Compound & Space group & System & measured & Method & Remark & Result \\
\hline
hcp gadolinium & - & - & shear modulus = 21.8 GPa (CRC handbook value), Young's modulus = 55.8 GPa (hcp), Poisson's ratio = 0.26 (hcp), C11 = 67.8 GPa (single crystal), C12 = 25.6 GPa (hexagonal, single crystal, 298 K), C13 = 21.32 GPa (hexagonal, single crystal, 298 K) & revPBE & - & isotropic shear modulus 22.6 GPa; aggregate Young's modulus 54.9 GPa; Poisson's ratio of a randomly oriented polycrystal 0.212; elastic stiffness coefficient c11 63.7 GPa; elastic stiffness coefficient c12 20.1 GPa; elastic stiffness coefficient c13 12.9 GPa \\
rhombohedral perovskite praseodymium aluminate & - & - & - & revPBE & 4f levels left out & theoretical E_g (direct) 4.22 eV \\
Ir2S3 (iridium(III) sulfide) & Pbcn & - & cohesive energy = 5.06 eV per atom & r2SCAN+rVV10 & - & cohesive energy 5.40 eV per atom \\
β-AgI & P63mc & on the r2SCAN+rVV10 structure & band gap = 2.8 eV & DD-RSH-CAM with spin-orbit coupling & - & theoretical E_g (direct) 3.28 eV \\
CsCl-type cobalt aluminide & - & - & - & MS2 & - & elastic stiffness coefficient c33 308 GPa; elastic stiffness coefficient c44 157 GPa; elastic stiffness coefficient c66 157 GPa \\
tetragonal dimanganese boride & I4/mcm & - & - & r2SCAN meta-GGA & - & cohesive energy 4.48 eV per atom \\
spinel tin nitride & Fd-3m & - & - & BEEF-vdW & - & elastic stiffness coefficient c33 234 GPa; elastic stiffness coefficient c44 123 GPa; elastic stiffness coefficient c66 123 GPa \\
delta-niobium nitride & - & - & a = 4.382 Å (diffraction) & r2SCANh & - & lattice parameter a 4.398 Å \\
CdSb-type zinc monoantimonide & - & - & - & PBE+D3 & - & elastic stiffness coefficient c33 97.0 GPa; elastic stiffness coefficient c44 18.5 GPa; elastic stiffness coefficient c66 33.3 GPa \\
orthorhombic germanium monosulfide & - & - & static permittivity = 25.1 (along c) & DFT (PBE) & - & static relative permittivity 19.1 \\
delafossite CuFeO2 & R-3m & - & - & PBE+U & the highest of several in any direction & wavenumber of the LO mode at the zone centre 633 cm^-1 \\
ReO3-type scandium fluoride & - & - & formation enthalpy = -1648 kJ/mol (298 K) & r2SCANh & - & enthalpy of formation -4.32 eV per atom \\
cubic lead fluoride & - & - & longitudinal speed of sound = 3.431 km/s (fluorite, 300 K, Hill average of single-crystal elastic constants, ultrasonic pulse), transverse speed of sound = 1.7 km/s (fluorite, single crystal, 298 K, Hill average of single-crystal constants, resonance), Debye temperature = 230 K (fluorite, low-temperature limit) & BLYP & - & longitudinal sound velocity 3.55 km/s; transverse sound velocity v_t 1.74 km/s; θ_D 219 K \\
AuCu3-type TmPt3 & - & - & formation enthalpy = -364.4 kJ/mol, or -0.9442 eV/atom (powder, direct synthesis calorimetry) & MACE-MPA-0 (a learned potential that was trained on PBE), at its own relaxed structure and not DFT's & - & enthalpy of formation -1.08 eV per atom \\
zinc-blende GaP & F-43m & - & refractive index = 3.32 (zincblende, at 299792 nm, at 1 THz) & HSEsol & of the electrons alone, at long wavelengths & refractive index (RI) 3.00; Δn 0.000 \\
Pb5S2I6 & C2/m & - & - & vdW-DF3-opt2 & - & enthalpy of formation -0.61 eV per atom \\
Heusler Pd2HfIn & - & - & - & DFT-LDA & - & volume 16.7 Å³ per atom \\
HfAu3 & Pmmn & - & - & OFR2 & - & volume 17.6 Å³ per atom \\
Heusler Ni2VSn & Fm-3m & - & - & vdW-DF-cx & - & enthalpy of formation -0.14 eV per atom \\
tetragonal BaC2 & I4/mmm & - & - & B3LYP & - & theoretical band gap E_g 3.45 eV \\
α-phosphorus sesquisulfide & - & - & a = 10.456, b = 9.548, c = 13.625 Å (diffraction, on the paper's own axes) & BLYP & it relaxed far from the starting structure & lattice parameter a 17.532 Å; cell length b 16.125 Å; lattice constant c 23.232 Å \\
B1 yttrium nitride & - & geometry optimized with r2SCAN & band gap = 1.5 eV & G0W0@r2SCAN & - & theoretical band gap E_g 1.12 eV \\
CsOH & Cmc21 & - & - & BLYP & - & volume 41.4 Å³ per atom \\
B2 ScAu & - & - & formation enthalpy = -152 kJ/mol & AM05 & - & enthalpy of formation -0.80 eV per atom \\
cubic silicon hexaboride & - & - & volume = 10.06 Å³/atom (diffraction) & RPBE & - & volume 10.3 Å³ per atom \\
Cs2ZnSn3Se8 & P212121 & - & - & r2SCAN meta-GGA & - & enthalpy of formation -0.81 eV per atom \\
Rb2CuCl4 (rubidium tetrachlorocuprate) & Cmce & - & - & PBE0 & - & elastic stiffness coefficient c33 15.3 GPa; elastic stiffness coefficient c44 11.7 GPa; elastic stiffness coefficient c66 5.4 GPa \\
1T-titanium ditelluride & P-3m1 & - & - & DFT (PBEsol) & - & total magnetic moment per atom 0.00 μB/atom \\
witherite (barium carbonate) & - & - & formation enthalpy = -1213 kJ/mol (at 298 K) & revPBE+D3 & - & enthalpy of formation -2.28 eV per atom \\
α-niobium dioxide & I4_1/a & - & formation enthalpy = -790 kJ/mol, or -2.73 eV/atom & vdW-DF3-opt2 & - & enthalpy of formation -2.75 eV per atom \\
L12 scandium trialuminide & - & - & bulk modulus = 99 GPa (L1_2, 298 K) & MS2 & - & K_0 92 GPa \\
type-I clathrate Ba4Au3Ge20 & - & - & - & PBE0 & - & enthalpy of formation -0.33 eV per atom \\